Ti3Pt3Ge2Si (space group I-4m2); DFT-PBEsol; computed E$_g$ (direct) 1.048 eV
germanium selenide, nanosheet, +1.5% uniaxial strain along the shortest lattice vector; DFT-PBEsol; electron effective mass m* 0.20 m_0
α-diplatinum silicide, under uniaxial strain of +2.4% in the [100] direction; DFT-PBEsol; volume per atom 15.4 A^3/atom [experiment: unstrained Pt2Si (I4/mmm): volume = 15.49 Å³/atom (diffraction)]
GaAlPSb (space group R3m); PBE+D4 (remark: without LO-TO splitting); highest-frequency Γ mode without LO–TO splitting 382 cm-1